Task: estimate the r2SCAN+rVV10 result for RuSe2O6 in Imm2.
Answer: mean atomic volume 12.9 Å3/atom

Task: estimate the r2SCAN meta-GGA result for Sc2AlSiB2C2 in P3m1.
Answer: mean atomic volume 10.8 Å3/atom

Q: What does r2SCAN meta-GGA give for CsBeCl3 in Pm-3m?
A: The mean atomic volume is 22.4 Å3/atom.

Q: What does r2SCAN meta-GGA give for Pd2TlSb in P-6m2?
A: The mean atomic volume is 20.9 Å3/atom.

Q: What does r2SCAN meta-GGA give for LaIr2P2 in P4/nmm?
A: The mean atomic volume is 17.0 Å3/atom.

Task: estimate the r2SCAN+rVV10 result for Mg5Nb2Se4Cl8 in P-3m1.
Answer: mean atomic volume 21.3 Å3/atom

Task: estimate the r2SCAN meta-GGA result for EuCd2 in Imma.
Answer: mean atomic volume 27.4 Å3/atom

Q: What does DFT (PBE) give for CuS in Pm-3m?
A: The mean atomic volume is 14.3 Å3/atom.
When CuS (P63/mmc) is measured, the volume is 16.96 Å³/atom (295 K, diffraction).